Calculations on V4MoMn (P4/mmm) with DFT (r2SCAN) yield a largest atomic moment of 2.16 μB, a magnetisation of 0.00 T and a size of the spin polarisation at Fermi level of 0.00 %.
With DFT (r2SCAN), we obtain for a neutral missing Cr atom (v_Cr) in Cr1 In1 Mg1 Se4 (Imma) a change of the net moment by a vacancy of 4 μB.
With DFT (r2SCAN), we obtain for the (100) surface of Ir1 La3 Rh1 (C2/m) a surface energy of 0.8 J/m2.
With DFT-PBEsol, we obtain for the (103) surface of C2 Ti1 V2 (Immm) a surface energy of 2.4 J/m2.
Calculations on Ag1 As1 Rb2 S4 (Fddd) with DFT (r2SCAN) yield a net magnetic moment of 0.0 μB/atom.
With DFT (r2SCAN), we obtain for Ca1 Cd1 P4 Si2 (I4̄) a density of 3.15 g/cm³, an energy above competing phases of 76 meV/atom and a cohesive energy of 3.73 eV/atom.
Calculations on the (111) surface of Ba7Sr8TaO4(O2)14 (P1) with DFT (r2SCAN) yield a surface energy of 0.4 J/m2.
Calculations on the (010) surface of Co1 Te2 Y6 (Amm2) with DFT (r2SCAN) yield a work function of 3.0 eV.
Calculations on SrPt5Si2 (Immm) with DFT (r2SCAN) yield a net magnetic moment of 0.0 μB/atom.
Calculations on telluronevskite (Bi₃TeSe₂) with rev-vdW-DF2 yield a formation energy of -0.3 eV/atom.
Calculations on Cu3 Er3 Sb4 (I4̄3d) with HSE06+D3 yield a volume of 20 Å³/atom.
With DFT (r2SCAN), we obtain for Ca2PtIrO6 (P21/c) a density of 8.13 g/cm³, an energy above competing phases of 51 meV/atom and a cohesive energy of 5.20 eV/atom.
Calculations on Y4GeSe3 (I4/mmm) with DFT (r2SCAN) yield a bulk modulus of 79 GPa.
With DFT (r2SCAN), we obtain for In1 Ti5 (Cmmm) a largest atomic moment of 1.15 μB, a magnetisation of 0.00 T, a size of the spin polarisation at Fermi level of 0.00 % and a lead of parallel spins over the best other order of -47 meV per magnetic atom.
Calculations on the (112̄6) surface of Ni2 O3 (R3̄c) with DFT (r2SCAN) yield a surface energy of 1.6 J/m2.
When O1 Zr3 (R-3c) is measured, the volume is 17.83 Å³/atom (diffraction). Calculations on O1 Zr3 (R32) with DFT (r2SCAN) yield a volume of 18 Å³/atom.
Calculations on the (130) surface of Ge2 Ir3 (Cmcm) with DFT (r2SCAN) yield an adsorption energy of whole H2O in r2SCAN of -0.84 eV.
With r2SCAN+rVV10, we obtain for Mg5Hf3 (P-6m2) a net magnetic moment of 0.0 μB/atom.
With the study of a defect (r2SCAN, against HSE06's band edges), we obtain for P-site Mn (Mn_P) in Cu3 P1 S2 Se2 (Pmn2₁) a defect's formation energy in mid-gap, under the growth that favours it of 0.31 eV.
Calculations on O6 Ta1 Tb1 Ti1 (Pna2₁) with hybrid DFT (HSE06) (remark: 4f levels left out) yield a theoretical band gap of 4.9 eV.
Calculations on H in an interstitial position (Hᵢ) in Mg1 O1 Sc2 (R3̄m) with DFT (r2SCAN) yield a binding energy of one added H atom of 0.96 eV, a volume that one added H atom takes up of 0.5 Å³ and a change of the cell's net moment with one H atom added of 0.00 μB.
Calculations on P1 Ru1 Ta1 (Pnma) with r2SCAN+rVV10 yield a volume of 14 Å³/atom.
With DD-r2SCANH with spin-orbit coupling, we obtain for Ag2 Bi1 Cs1 S3 (P2₁/c) an excess of the least direct gap over the band gap by DD-r2SCANH of 0.09 eV.
Calculations on Cd1 Ge1 In2 N4 (I4̄2m) with hybrid DFT (HSE06) yield a theoretical band gap of 1.1 eV.